First-principles data

HISS gives Cr3GaC2 (No. 194) a computed band gap of 0.00 eV. DFT-PBEsol predicts that Pt4In3Ga (I4/mmm) has an energy of formation of -0.39 eV per atom. DFT-HSE06 predicts that U2Ru2Ga (No. 127) has a computed band gap of 0.00 eV. r2SCAN+SOC gives ScTa2Ga4 (No. 139) (under biaxial strain of +1.5% in the (001) plane) a volume of 17.5 Å³ per atom. SevenNet-0 (machine-learned potential) gives TaPd7 (No. 225) a bulk modulus of 187 GPa. r2SCAN+D3(BJ) predicts that C22H10Cl4N2 (P-1) (at 6 GPa) has a computed band gap of 1.36 eV. PET-MAD-S 1.6 (machine-learned potential) gives Hf4NbN4 (No. 87) a shear modulus (Hill average) of 126.7 GPa, a Young's modulus (Hill average) of 318.0 GPa, an elastic constant C11 of 396.2 GPa, an elastic constant C12 of 148.8 GPa, an elastic constant C13 of 87.51 GPa and an elastic constant C33 of 510.0 GPa. PET-OMAD-S+D3(BJ) (machine-learned potential) gives C22F14 (No. 12) (pressure: 8 GPa) a lowest optical phonon at the zone centre (negative if imaginary) of 31.16 cm⁻¹. PBEsol+D3(BJ) gives C7H3F2N (P21/m) a computed smallest direct gap of 3.340 eV. SevenNet-0 (machine-learned potential) predicts that AgBiS2 (No. 166) has a volume of 22.6 Å³ per atom. Experiment gives AgBiS2 (P-3m1) a volume of 22.79 Å³/atom (diffraction). DFT-r2SCAN predicts that Ba2ZnBi2 (No. 72) (+2.4% [010] uniaxial strain, lateral dimensions fixed) has an energy relative to the unstrained cell of 3.783 meV/atom and a uniaxial stress, positive in tension of 1.390 GPa. r2SCANh gives AgAlS2 (Ama2) (remark: doubtful: it includes the strain energy of another functional's geometry) an energy relative to the I-42d order of 113.9 meV/atom. DFT-PBEsol gives Sb3Al5PAs7 (R3m) an energy of formation of -0.13 eV per atom. PBEsol+D3 predicts that SrCu2S2 (No. 139) has an energy of formation of -1.00 eV per atom. DFT-r2SCAN predicts that Hf6CN2 (No. 162) (under biaxial strain of -0.5% in the (10-10) plane) has a volume of 15.7 Å³ per atom. DFT-r2SCAN gives Sn3Ge2Si (No. 156) a computed band gap of 0.00 eV.